First-principles data

(100)-oriented MgZn2S2Te surface [#44], 10.0 Å slab; DFT-HSE06; VBM depth below vacuum 5.70 eV
Sc2Sb2Se3Te3 [Cm], sheet, 1 layer; DFT (LDA) (remark: doubtful); VBM depth below vacuum 5.12 eV
SrCa4S5 [C2/m], (010) surface, 8.1 Å film; r2SCAN+D3(BJ); VBM depth below vacuum 4.59 eV
(11-20)-oriented BaBePH surface [#156], 6.0 Å slab; r2SCAN+D4; VBM depth below vacuum 3.71 eV
(001)-oriented ordered PbS0.5Se0.5 surface [#141], 9.0 Å slab; DFT (LDA); VBM depth below vacuum 4.72 eV
Cu2MoSe4 [#111], two-dimensional (2D) nanosheet, 1L nanosheet; optPBE-vdW; VBM depth below vacuum 5.38 eV
Ge2SSe [Pmc21], sheet, 2 layers; rev-vdW-DF2 (remark: doubtful); VBM depth below vacuum 4.91 eV; vs expt.: Ge2SSe (alloy, Pnma): ionisation energy = 5.6 eV (XPS)
Bi2Sb4Se3Te6 [Cm], sheet, 2 layers; HSE12s (remark: doubtful); VBM depth below vacuum 5.27 eV
(010)-oriented Ta2VO6 surface [#12], 5.6 Å slab; DFT-r2SCAN; VBM depth below vacuum 2.87 eV
SnSSe [#12], two-dimensional (2D) nanosheet, 2-layer; r2SCAN+D3(BJ); VBM depth below vacuum 6.45 eV
(11-20)-oriented Ca2Zn2SiGe surface [#187], 4.2 Å slab; DFT-HSE06; VBM depth below vacuum 3.36 eV
(100)-oriented BaS3 surface [#41], 10.3 Å slab; DFT (LDA); VBM depth below vacuum 4.42 eV
Ga2SnTe [I-42d], (110) surface, 8.7 Å film; DFT-PBEsol; VBM depth below vacuum 4.42 eV
(110)-oriented tetragonal AgGaS2 surface, 16.0 Å slab; DFT (LDA); VBM depth below vacuum 6.08 eV
TeAsCl, neutral chlorine monovacancy in a sheet, cell size N_atoms = 36; DFT-PBEsol (remark: doubtful); VBM depth below vacuum 5.45 eV
(11-20)-oriented MgCdSTe surface [#160], 8.6 Å slab; DFT-PBEsol; VBM depth below vacuum 5.58 eV
(100)-oriented InGaAl2P4 surface [#121], 5.6 Å slab; HSE12; VBM depth below vacuum 5.85 eV
(100)-oriented Rb4GaI5 surface [#79], 5.6 Å slab; DFT-PBEsol; VBM depth below vacuum 5.01 eV
(010)-oriented RbAu2PSe4 surface [#23], 12.0 Å slab; PBEsol+D3(BJ); VBM depth below vacuum 5.23 eV
(11-20)-oriented Cs3K2AgSb2 surface [#166], 9.3 Å slab; DFT-r2SCAN; VBM depth below vacuum 2.56 eV
(100)-oriented perovskite LuGaO3 surface, 5.5 Å slab; DFT-HSE06; VBM depth below vacuum 6.76 eV
(110)-oriented MgLa2O4 surface [#64], 10.0 Å slab; DFT (LDA); VBM depth below vacuum 5.03 eV
(100)-oriented Ca2CrN3 surface [#2], 4.7 Å slab; optB86b-vdW; VBM depth below vacuum 2.84 eV
CaThI6 [#12], two-dimensional (2D) nanosheet, 2-layer; r2SCAN+D3(BJ); VBM depth below vacuum 6.71 eV